tetragonal B1 In1 N2 [P4̄m2] by HSE06@PBE -> theoretical band gap 2.0 eV
tetragonal Co1 Fe2 Ge1 [P4/mmm] by r2SCAN -> theoretical band gap 0.0 eV
Sr2Au2CoO2S2 [I4/mmm] by HISS (remark: doubtful) -> theoretical band gap 0.3 eV
trigonal Cd5 Se6 Zn1 [P3m1] by PBEsol -> theoretical band gap 0.5 eV
cubic Bi1 Rh1 S1 [P2₁3] by PBEsol+DMFT -> theoretical band gap 0.6 eV
orthorhombic As2 Ba1 Cd1 Sr1 [Cmc2₁], -3% biaxial strain in the (001) plane, other dimensions held by HSE06 -> theoretical band gap 1.3 eV
orthorhombic B2 Fe3 Pd1 [Fmm2] by LDA -> theoretical band gap 0.0 eV
LaAgZn2 [F-43m], on the lattice of ScAgZn2 by MS2 -> theoretical band gap 0.0 eV
orthorhombic F1 H2 K2 Na1 [Cmcm] by r2SCAN+D4 -> theoretical band gap 4.1 eV
orthorhombic ordered BaMgSe₁.₅S₀.₅ [Pmm2] by HSE06 -> theoretical band gap 2.9 eV
Sc3NiAu2 [P4/mmm] by r2SCAN+rVV10 -> theoretical band gap 0.0 eV
MgZrIrIn [F-43m], -1.5% uniaxial strain along [110] by HISS -> theoretical band gap 1.2 eV
trigonal As2 Na2 Th1 [P3̄m1], +1.2% biaxial strain in the (11-20) plane by WC -> theoretical band gap 1.2 eV
hexagonal Al3 Ca3 Ni1 Si2 [P6̄2m] by HSE06 -> theoretical band gap 0.0 eV
tetragonal Ag2 I4 Te1 [I4/m] by r2SCANh -> theoretical band gap 2.3 eV
Ba6MgZnO8 [R32] by HSE06 -> theoretical band gap 3.4 eV
cubic ordered CoSn₀.₂₅Ge₁.₇₅ [P4̄3m] by HSE06 -> theoretical band gap 0.0 eV
Mg2AsP3 [C2] by HSEsol+SOC -> theoretical band gap 1.8 eV
tetragonal ordered Ta₄Al₀.₅Ga₀.₅Ge [P422] by HSE06 -> theoretical band gap 0.0 eV
TaMo2C [P63/mmc] by SCAN -> theoretical band gap 0.0 eV
monoclinic ordered Mg₀.₅Zn₀.₅Se₀.₂₅Te₀.₇₅ [Cm] by r2SCAN -> theoretical band gap 1.8 eV
orthorhombic ordered In₀.₂₅Ga₀.₇₅P₀.₂₅As₀.₇₅ [Amm2] by HSE06 -> theoretical band gap 0.9 eV
α-Mg₂C₃ by DD-PBE0 -> theoretical band gap 2.8 eV
NbRh [P2/m], at 12 GPa by HSE06 -> theoretical band gap 0.0 eV [experiment: NbRh (L1_0, P4/mmm) at ambient pressure: band gap = 0 eV (a metal, no gap)]
tetragonal Ga1 O6 Sr2 Ta1 [I4/m] by HSE06 -> theoretical band gap 5.7 eV
rhombohedral O4 Sc2 Zn1 [R3m] by PBEsol0 -> theoretical band gap 5.2 eV
tetragonal Co1 Ru5 Ta2 [I4/mmm] by r2SCAN -> theoretical band gap 0.0 eV
trigonal As2 F2 Hf1 O6 [P3̄m1] by DD-RSH-CAM -> theoretical band gap 8.8 eV
orthorhombic Cs1 Hg2 [Imma] by HSE06 (remark: doubtful: it relaxed to a cell whose proportions differ from the given one's by over 8%) -> theoretical band gap 0.0 eV
monoclinic In1 O2 Sc1 [C2/m] by HISS -> theoretical band gap 0.0 eV
wolframite-type MgMoO₄ by r2SCAN -> theoretical band gap 2.9 eV [experiment: MgMoO4 (C2/m): optical gap = 4.97 eV (the energy at which the edge's Urbach tails converge, from 100 to 500 K, by optical absorption, on a single crystal)]
tetragonal P1 Ru1 Sr1 [P4/nmm], -0.8% biaxial strain in the (001) plane by HSE06 -> theoretical band gap 0.0 eV